Computed values

According to HSE, a V_Ag× center in Ag₃HfNaS₄ in P-43m (36-atom simulation cell, with respect to the elemental phases) (remark: doubtful: it includes the strain energy of another functional's geometry) has a formation enthalpy of 1.76 eV.
According to HSE12+SOC, a N_Ge center (site 3 of 6) in Ge₃SiSn₃ in Cm (x_N = 16.7%) has an electronic density of states near the Fermi level (within about 0.4 eV) of 0.107 states/eV per atom.
According to r²SCAN, the (10-10) Au₄CuMg₂Sn surface in R-3m (6.6 Å thick film) has an E_vac − E_F of 4.28 eV.
At the r²SCAN level, Cd₄SSe₃ in Amm2 shows an average volume per atom of 29.4 Å³/atom.
According to GGA-PBEsol, a (010)-cut slab of LuO₄Y (approximately 7 Å thick, indexed in the unit cell of the ordered structure) has an electron affinity χ of 1.56 eV.
According to TASK, a Cu_Zr× center in Cu₂GeSb₂SiZr₂ in P-4m2 (32-atom host supercell) has an electronic density of states near the Fermi level (within about 0.4 eV) of 0.272 states/eV per atom.
According to GGA-PBEsol, NbRu₄Ti₃ in P4/mmm has an average volume per atom of 14.4 Å³/atom.
At the GGA-PBEsol level, a neutral Sc-on-Ir antisite in ScIrNiIn in F-43m (32-atom cell) shows an electronic density of states near the Fermi level (within about 0.4 eV) of 0.631 states/eV per atom.
According to r²SCAN, CoFePt₆ in Fm-3m has an electronic density of states near the Fermi level (within about 0.4 eV) of 0.741 states/eV per atom, a spin polarisation of the electronic states near the Fermi level of -17.80 %, a Hill shear modulus of 97.71 GPa, a Young's modulus (Voigt–Reuss–Hill average) of 258.8 GPa, an elastic stiffness c11 of 339.6 GPa and an elastic stiffness c12 of 198.3 GPa.
At the rev-vdW-DF2 level, the (0 1 0) double perovskite O₆SbSr₂Y surface (5.9 Å thick film) shows an ionization energy of 5.10 eV.
At the GGA-PBEsol level, Al₇Co₃Cu₄ in P4/mmm shows a spin polarisation of the electronic states near the Fermi level of 1.30 % and a maximum spin magnetic moment on a single atom of 0.552 Bohr magnetons.
According to r2SCAN-L, L21 AlCo₂Ta has an electronic density of states near the Fermi level (within about 0.4 eV) of 0.247 states/eV per atom, a spin polarisation of the electronic states near the Fermi level of 86.15 % and a maximum spin magnetic moment on a single atom of 1.064 Bohr magnetons. In experiments on it, the ordered moment is 0.75 μB (for Co).